Computed values

Compound & Symmetry & Method & Result & measured \\
\hline
tetragonal TlBa$_2$I$_5$ & I4/mcm & r²SCAN & electronic dielectric permittivity ε$_{el}$ (r2SCAN meta-GGA) 4.39 & - \\
monoclinic As$_2$O$_3$ & Pc & r2SCAN+rVV10 & atomic volume 16.1 Å3/atom & As2O3 (P21/c): volume = 16.34 Å³/atom (298 K, diffraction) \\
triclinic Y$_2$Zr$_3$O$_9$ & P$\bar{1}$ & r²SCAN & density ρ 5.66 g/cm^3; energy relative to competing phases 7 meV per atom; cohesive energy E$_c$ 7.45 eV/atom & - \\
Cs2LiLaI6 & P-3m1 & r2SCAN+rVV10 & net magnetic moment μ 0.00 μB/atom & - \\
orthorhombic Ba$_2$ScF$_7$ & Immm & r²SCAN & net magnetic moment μ 0.00 μB/atom & - \\
tetragonal NbO$_2$Br & P4/nmm & r2SCAN+rVV10 & calculated electronic band gap 1.55 eV & - \\
Cs2GeCl4 & Pnma & r2SCAN+rVV10 & density ρ 3.44 g/cm^3; energy relative to competing phases 18 meV per atom; cohesive energy E$_c$ 3.35 eV/atom & - \\
orthorhombic NaInTi$_2$O$_6$ & Pmn2$_1$ & r²SCAN & formation enthalpy -2.74 eV/atom & - \\
rhombohedral TlZrS$_2$ & R$\bar{3}$m & PBEsol & formation enthalpy -1.21 eV/atom & - \\
Rh2Al3P & P-4m2 & PBEsol & atomic volume 15.8 Å3/atom & - \\
monoclinic RbAc$_2$CuTeSe$_3$ & Cc & r²SCAN & density ρ 6.59 g/cm^3; energy relative to competing phases 80 meV per atom; cohesive energy E$_c$ 4.39 eV/atom & - \\
monoclinic Cd$_2$ZnTeO$_6$ & P2$_1$/c & r2SCAN+rVV10 & conduction-band density of states effective mass 0.23 mₑ; minimum directional electron effective mass 0.23 mₑ; m*$_e$ along the heaviest axis 0.24 mₑ; vertical energy gap from the conduction band edge to the next band up 3.09 eV; hole density-of-states effective mass 5.17 mₑ; hole effective mass in the lightest direction 2.60 mₑ & - \\
tetragonal MgIn$_2$S$_4$ & I$\bar{4}$ & r²SCAN & atomic volume 25.6 Å3/atom & MgIn2S4 (Fd-3m): volume = 21.80 Å³/atom (diffraction) \\
rhombohedral Pb$_3$ZrO$_6$ & R3 & r²SCAN & high-frequency dielectric constant 5.95; lowest zone-centre optical mode frequency 53 cm^-1; frequency of the highest optical mode at the Γ point (LO–TO splitting included) 712 cm^-1; mean wavenumber of the polar vibrational modes 74 cm^-1 & - \\
orthorhombic YPdGe & Imm2 & PBEsol, Reuss's bound at 300 K & PBEsol Reuss bulk modulus K$_R$ at 300 K 109.2 GPa & - \\
Ho2CuSb4 & Amm2 & r2SCAN+rVV10 & atomic volume 26.6 Å3/atom & - \\